Computed values

With r2SCAN meta-GGA, we obtain for Hf1 O4 Si1 (space group I4₁md) a cell volume per atom of 10.1 Å³/atom. As measured, Hf1 O4 Si1 (I41/amd) has a volume of 10.73 Å³/atom (diffraction).
Calculations on Cu2 S1 Se1 (space group P3m1) (ε_biax = -1.5% in the (0001) plane) with PET-OMat-S (machine-learned potential) yield a cell volume per atom of 18.2 Å³/atom.
With Stillinger-Weber (force field), we obtain for Hg2 S1 Se1 (space group P3m1) (ε_biax = -3% in the (0001) plane) a cell volume per atom of 25.7 Å³/atom.
Calculations on bcc Fe (ε_biax = +3% in the (001) plane) with DFT-LDA yield a cell volume per atom of 10.7 Å³/atom. As measured, unstrained Fe (Im-3m) has a volume of 11.76 Å³/atom (298 K, diffraction).
With DFT (PBE), we obtain for Co2 Pt1 Si6 (space group P-3m1) a cell volume per atom of 13.9 Å³/atom.
With PET-OMat-S (machine-learned potential), we obtain for Ba2 O6 Ta1 Ti1 (space group P4/mmm) a cell volume per atom of 13.7 Å³/atom.
Calculations on n = 3 Ruddlesden–Popper Sr₄Ti₃O₁₀ with DFT (PBEsol) yield a cell volume per atom of 12.6 Å³/atom.
With MACE-MPA-0 (machine-learned potential), we obtain for Fe5 Mn1 Ni6 (space group P4/mmm) a cell volume per atom of 11.4 Å³/atom.